compound & symmetry & functional & result & expt. \\
\hline
hexagonal BiSCl & P6$_{3}$mc & r2SCAN+rVV10 & volume per atom 28 Å³/atom & BiSCl (Pnma): volume = 25.79 Å³/atom (diffraction) \\
monoclinic YInCl$_{4}$ & C2/c & r2SCAN+rVV10 & mass density 3.30 g/cc; formation energy ΔE$_{cp}$ relative to the most competing phases 25 meV atom⁻¹; cohesive energy per atom 4.17 eV atom⁻¹ & - \\
trigonal Rb$_{2}$GeF$_{6}$ & - & r2SCAN+rVV10 & magnetic moment 0.0 μB per atom & - \\
tetragonal Zr$_{2}$TiPb & P4$_{2}$/mmc & PBE & volume per atom 22 Å³/atom & - \\
monoclinic Li$_{4}$CrV$_{3}$O$_{8}$ & C2/m & r2SCAN+U & mass density 4.20 g/cc; formation energy ΔE$_{cp}$ relative to the most competing phases 4 meV atom⁻¹ & - \\
CsBaBr3 & Pnma & r2SCAN+rVV10 & E$_{f}$ -2.3 eV atom⁻¹ & - \\
monoclinic Si$_{4}$O$_{7}$(OH)$_{2}$ & C2/c & r2SCAN+rVV10 & volume per atom 12 Å³/atom & - \\
monoclinic Y$_{3}$Pt$_{3}$Ga$_{8}$ & C2/m & r²SCAN & E$_{f}$ -0.9 eV atom⁻¹ & - \\
orthorhombic Eu$_{2}$RhPd & Amm2 & r²SCAN & highest magnetic moment on any atom 6.71 μ_B; net magnetization 0.00 T; absolute DOS spin polarization at E$_{F}$ 0.0 %; min(E$_{non}$-FM) − E$_{FM}$ -5 meV per magnetic atom & - \\
tetragonal Cs$_{2}$AgBiI$_{6}$ & I4/m & r²SCAN & E$_{f}$ -1.0 eV atom⁻¹ & - \\
Cs2AgAuCl6 & I4/mcm & r2SCAN+rVV10 & mass density 4.39 g/cc; formation energy ΔE$_{cp}$ relative to the most competing phases 101 meV atom⁻¹; cohesive energy per atom 2.92 eV atom⁻¹ & - \\
monoclinic Na$_{2}$CaO$_{2}$ & Cc & r²SCAN & volume per atom 15 Å³/atom & - \\